Computed values

## AsSbSe₂Te, 2D form
PBEsol results
remark: without LO-TO splitting
highest-frequency Γ mode without LO–TO splitting: 217 1/cm

## LuPdGa₂ (space group Cmmm, orthorhombic)
PBE results
density: 9.100 g/cm^3
⟨dNN⟩: 2.641 angstrom
a-axis lattice constant: 4.159 angstrom
b-axis length: 18.86 angstrom
c-axis length: 3.916 angstrom
average nearest-neighbor distance at the 14-coordinate Lu site: 3.218 angstrom

## HfSeTe (space group P3m1), at 2 GPa
PBE+D3(BJ) results
cell volume per atom: 25.1 Å^3/atom

## kesterite Ag₂ZnSiSe₄
PET-OMat-S (machine-learned potential) results
remark: without LO-TO splitting
highest-frequency Γ mode without LO–TO splitting: 374 1/cm

## Mn3Ge (space group P63/mmc)
PET-OMat-S (machine-learned potential) results
enthalpy of formation: -0.10 eV per atom

## AgIn (space group P4/mmm, tetragonal), (001) in-plane biaxial strain of +3.6%
r2SCAN+D4 results
theoretical band gap: 0.00 eV

## SrSc₂TiO₆ (space group P4/mmm, tetragonal)
WC results
theoretical direct band gap: 0.270 eV

## Hf₂PtNiGe₂ (space group P4̄m2, tetragonal), (001) in-plane biaxial strain of +1%
PET-MAD-S 1.6 (machine-learned potential) results
frequency of the lowest Γ-point optical mode (negative values denote imaginary frequencies): 95.24 1/cm

## NbVO₅ (space group Pmn2₁, orthorhombic), uniaxial [010] strain of -1%
r2SCAN results
cell volume per atom: 13.0 Å^3/atom

## ordered In₀.₅Ga₁.₅O₃ (space group R3, rhombohedral), (0001) in-plane biaxial strain of +3%, no out-of-plane cell relaxation
WC results
mh* (harmonic average over directions): 1.991 m₀

## cubic SrTiO₃ (space group Pm3̄m, cubic), (001) in-plane biaxial strain of +4.5%
rigid-ion Morse (force field) results
cell volume per atom: 12.7 Å^3/atom
lab value: unstrained SrTiO3 (Pm-3m): volume = 11.91 Å³/atom (diffraction)

## ZrTiSeS₃O₂, 2D form
r2SCAN results
remark: doubtful
CBM depth below vacuum: 4.55 eV

## K₂PdC₂ (space group P3̄m1, trigonal)
PBEsol results
remark: without LO-TO splitting
highest-frequency Γ mode without LO–TO splitting: 1849 1/cm
lab value: highest zone-centre phonon = 1850 cm⁻¹ (powder, Raman)

## ordered Zr₀.₂Ti₀.₈N (space group R3̄m, rhombohedral), (0001) in-plane biaxial strain of +0.8%
GFN1-xTB (tight binding) results
cell volume per atom: 9.4 Å^3/atom

## BaSrMn₂O₅ (space group Pmc2₁, orthorhombic), ferromagnetic (010) planes stacked antiferromagnetically
PBEsol results
remark: doubtful: it includes the strain energy of another functional's geometry
ΔE vs. FM start: -7.30 meV per Mn atom

## KCuVN₂ (space group P4̄m2, tetragonal)
r2SCAN results
density of electronic states g(E) within roughly 0.2 eV on either side of the Fermi level: 0.252 states/eV per atom
spin polarization near EF: 96.21 %
largest atomic spin magnetic moment: 1.106 Bohr magnetons

## ordered In₀.₆Al₀.₄As (space group Cm, monoclinic), (100) in-plane biaxial strain of -1.5%
MACE-MPA-0+D3(BJ) (machine-learned potential) results
total energy per atom referenced to zero strain: 3.880 meV atom⁻¹
half-trace of the in-plane stress tensor (compression negative): -1.613 GPa

## rock-salt LaAs, (001) in-plane biaxial strain of -3%, no out-of-plane cell relaxation
r2SCAN results
remark: doubtful
density of electronic states g(E) within roughly 0.2 eV on either side of the Fermi level: 0.054 states/eV per atom

## Ga₃Al₃As₂Sb₄ (space group Cm, monoclinic)
r2SCAN results
a-axis lattice constant: 21.93 angstrom
b-axis length: 4.228 angstrom
c-axis length: 6.968 angstrom
density: 4.767 g/cm^3
⟨dNN⟩: 2.531 angstrom
β (conventional cell): 90.02 °

## AgAuS (space group Cmcm, orthorhombic)
optB88-vdW results
remark: doubtful: it relaxed to a cell whose proportions differ from the given one's by over 8%
cell volume per atom: 19.9 Å^3/atom

## beta-tridymite SiO2 (space group P63/mmc), +0.8% uniaxial strain along [0001]
PBEsol results
theoretical band gap: 5.42 eV
lab value: unstrained SiO2 (quartz, P3121): band gap = 9.0 eV (approximate)

## beta-Ga₂O₃ (space group C2/m, monoclinic), ε = +4.5% along [100], all other strain components zero
HSE06@PBE results
theoretical direct band gap: 3.617 eV
lab value: unstrained Ga2O3 (β, C2/m): smallest direct gap = 4.9 eV (ARPES)

## KNbO₃ (space group Amm2, orthorhombic)
PBEsol results
remark: without LO-TO splitting
highest-frequency Γ mode without LO–TO splitting: 574 1/cm
lab value: highest zone-centre phonon = 602 cm⁻¹ (orthorhombic perovskite, ceramic, 300 K, Raman scattering)

## CaFCl (space group P4/nmm, tetragonal), (001) in-plane biaxial strain of +1.5%
LDA results
remark: doubtful
mh* (harmonic average over directions): 1.359 m₀